DFT results

PBEsol predicts that C15 V₂Zr (Fd-3m, #227) (+2.4% biaxial strain in the (001) plane, other dimensions held) (remark: without LO-TO splitting) has a highest optical phonon frequency at Γ of 219 cm⁻¹.
SevenNet-l3i5 (machine-learned potential) predicts that the strontium scandium niobium oxide Sr₄ScNbO₈ (C2/m, #12) (remark: without LO-TO splitting) has a highest optical phonon frequency at Γ of 751 cm⁻¹.
PBE+D3(BJ) predicts that the tungsten molybdenum selenide WMo₃Se₈ (P-6m2, #187) (+1.5% shear strain between [0001] and [11-20]) (remark: without LO-TO splitting) has a highest optical phonon frequency at Γ of 350 cm⁻¹.
optB88-vdW gives dhcp aluminum (P6₃/mmc, #194) (at 6 GPa) (remark: without LO-TO splitting) a highest optical phonon frequency at Γ of 325 cm⁻¹.
Experimentally, unstrained MgO (rocksalt, Fm-3m) has a highest zone-centre phonon of 401 cm⁻¹ (powder, IR absorption). PBEsol predicts that h-magnesium oxide (P6₃/mmc, #194) (-2.4% biaxial strain in the (11-20) plane) (remark: without LO-TO splitting) has a highest optical phonon frequency at Γ of 584 cm⁻¹.
PET-MAD-S 1.6 (machine-learned potential) gives the niobium tantalum germanide NbTaGe₂ (P4/mmm, #123) (remark: without LO-TO splitting) a highest optical phonon frequency at Γ of 262 cm⁻¹.
PET-MAD-S 1.6 (machine-learned potential) gives the zirconium molybdenum nitride ZrMo₃N₄ (P2/m, #10) (remark: without LO-TO splitting) a highest optical phonon frequency at Γ of 570 cm⁻¹.
MACE-MPA-0 (machine-learned potential) gives the ytterbium tin titanium oxide Yb₂SnTiO₆ (P4/mmm, #123) (remark: without LO-TO splitting) a highest optical phonon frequency at Γ of 794 cm⁻¹.
PET-OMat-S (machine-learned potential) predicts that Mg3PbS4 (Pm-3m) (remark: without LO-TO splitting) has a highest optical phonon frequency at Γ of 250 cm⁻¹.
MACE-MPA-0 (machine-learned potential) predicts that the tantalum vanadium sulfide TaVS₅ (I4mm, #107) (remark: without LO-TO splitting) has a highest optical phonon frequency at Γ of 446 cm⁻¹.
EAM (force field) gives FePdPt2 (P4/mmm) (remark: not the ground state; without LO-TO splitting) a highest optical phonon frequency at Γ of 219 cm⁻¹.
PET-MAD-S 1.6 (machine-learned potential) predicts that Cs4SeS4 (P-43m) (remark: without LO-TO splitting) has a highest optical phonon frequency at Γ of 275 cm⁻¹.